1. Zn5SnSi (P4/mmm): DFT-PBEsol density of states within about 0.2 eV of the Fermi level 0.300 states/eV per atom
2. Ta6NiPt3 (Amm2), (100) biaxial strain, ε = +0.75%: HSE12s density of states within about 0.2 eV of the Fermi level 0.634 states/eV per atom, energy relative to the unstrained cell 2.381 meV/atom, mean in-plane stress, positive in tension 3.046 GPa
3. Ba2PtAu (Amm2), P = 3 GPa: DFT (LDA) density of states within about 0.2 eV of the Fermi level 0.534 states/eV per atom, mean Fermi velocity 5.318 10⁵ m/s
4. FeSnSi (I4/mmm): GAM volume 15.3 Å³ per atom
5. PtAu (P4/mmm), 3 + 3 superlattice: DFT-r2SCAN density of states within about 0.4 eV of the Fermi level 0.835 states/eV per atom, Drude plasma energy (mean over directions) 5.785 eV, Drude plasma energy (in the basal plane) 6.251 eV, Drude plasma energy (along c) 4.715 eV, resistivity times mean free path, ρλ (mean over directions) 7.950 10⁻¹⁶ Ω m², resistivity times mean free path, ρλ (in the basal plane) 6.813 10⁻¹⁶ Ω m²
6. CsNdS2 (P6_3/mmc), (0001) biaxial strain, ε = -1.5%: DFT-PBEsol volume 29.0 Å³ per atom
7. YSb (P6_3/mmc): DFT-PBEsol volume 28.4 Å³ per atom; vs measured: YSb (Fm-3m): volume = 29.28 Å³/atom (diffraction)
8. Ba2ScBiO6 (R-3): optPBE-vdW formation energy -2.68 eV per atom
9. Ga4AlN2As3 (R3m): DFT-PBEsol volume 17.6 Å³ per atom
10. ordered Fe2Ga2Si0.5Ge0.5 (C2/m): optB86b-vdW (remark: not the ground state; doubtful: it includes the strain energy of another functional's geometry) formation energy -0.15 eV per atom
11. Pd2AgAu (P2/m): HISS density of states within about 0.4 eV of the Fermi level 0.337 states/eV per atom, energy of mixing from PdAg and PdAu in the R-3m structure -16.59 meV/atom
12. Pd3Cu (P6_3/mmc): DFT (LDA) volume 13.5 Å³ per atom